{"formula": "O4 Rb4 Ru1(201̄) slab", "sg": "C2/m", "xc": "r²SCAN", "ΔE_ads(OH) at the r²SCAN level [eV]": -0.42, "ΔE_ads(OOH) at the r²SCAN level [eV]": 2.45, "adsorption energy of OH relative to that of OOH at the r²SCAN level [eV]": -2.87}
{"formula": "Bi4 O7", "sg": "P1̄", "xc": "HSE", "calculated direct gap E_g^dir [eV]": 2.54, "mass density [g/cc]": 9.12, "energy relative to competing phases [meV/atom]": 4, "measured": "band gap = 1.89 eV (optical gap quoted from earlier work)"}
{"formula": "Ba1 P1 Sn1(110) slab", "sg": "P4/nmm", "xc": "r²SCAN", "surface energy σ [J m-2]": 0.31}
{"formula": "PdHf7Zr8O32", "sg": "P1", "xc": "r²SCAN", "mass density [g/cc]": 7.96, "energy relative to competing phases [meV/atom]": 38, "crystal binding energy relative to isolated atoms [eV/atom]": 7.38}